DFT results

MACE-MPA-0 (machine-learned potential) run on Cu5 Ni1 [P3̄m1] finished: volume per atom = 12 Å^3/atom
DFT-PBEsol run on Al3 Ga1 N4 [P3m1], -0.5% biaxial strain in the (0001) plane finished: volume per atom = 11 Å^3/atom
PET-OMAD-S (machine-learned potential) run on cotunnite-type lead fluoride, +2.4% biaxial strain in the (001) plane finished: volume per atom = 16 Å^3/atom [experiment: unstrained PbF2 (Pnma): volume = 15.91 Å³/atom (diffraction)]
DFT-PBE run on B3 magnesium oxide finished: volume per atom = 12 Å^3/atom [experiment: MgO (Fm-3m): volume = 9.35 Å³/atom (300 K, diffraction)]